## SrCa4CdSe6 (C2/m), ε_biax = -1.2% in the (010) plane
PET-OMat-S (machine-learned potential) results
energy relative to the unstrained cell: 2.361 meV/atom
mean in-plane stress, positive in tension: -1.163 GPa

## ordered K0.5Na1.5Te (P-4m2)
PET-OMat-S (machine-learned potential) results
shear modulus (Hill average): 8.07 GPa
Young's modulus (Hill average): 20.99 GPa
elastic constant C11: 29.30 GPa
elastic constant C12: 12.19 GPa
elastic constant C13: 11.20 GPa
elastic constant C33: 30.62 GPa

## NbCu (P63/mmc)
hybrid DFT (HSE06) results
calculated band gap: 0.0 eV

## SrZnIn2Sn (I4mm)
DFT-PBEsol results
volume: 26 Å³ per atom

## B4 zinc(II) oxide
DFT (r2SCAN) results
lattice constant a: 3.235 Å
lattice constant c: 5.211 Å
density: 5.721 g/cm³
mean distance to the nearest neighbour: 1.970 Å
mean distance from Zn to its 4 nearest neighbours: 1.972 Å
measured: a = 3.24, c = 5.2 Å (wurtzite), density 5.6 g/cm³ (zincite, synthetic)

## ZrAuGa (F-43m), +1.5% uniaxial deformation along [001], cell otherwise fixed
DD-PBE0 results
calculated band gap: 0.7 eV

## cadmium sulphide (Pmmn)
DFT (r2SCAN) results
remark: without LO-TO splitting
top optical phonon: 331 cm⁻¹
measured: CdS (F-43m): highest zone-centre phonon 246 cm⁻¹ (film, 4.1 nm, 100 K, in situ resonant Raman)

## MgPtPd2 (P4/mmm), +1% biaxial strain in the (001) plane
PET-OMat-S (machine-learned potential) results
energy relative to the unstrained cell: 0.821 meV/atom
mean in-plane stress, positive in tension: 0.744 GPa

## CsYIn2Br5Cl (P1)
hybrid DFT (HSE06) results
calculated band gap: 4.0 eV

## CaLaZn4 (F-43m)
AM05 results
remark: doubtful: it includes the strain energy of another functional's geometry
energy of formation: -0.3 eV per atom

## BePbGe2P4 (I-4)
MS0 results
energy of formation: 0.1 eV per atom

## RbCuTe (P63/mmc)
DFT (r2SCAN) results
density: 4.942 g/cm³
mean distance to the nearest neighbour: 2.961 Å
lattice constant a: 4.467 Å
lattice constant c: 10.76 Å
mean distance from the Rb site to its 12 nearest neighbours: 3.726 Å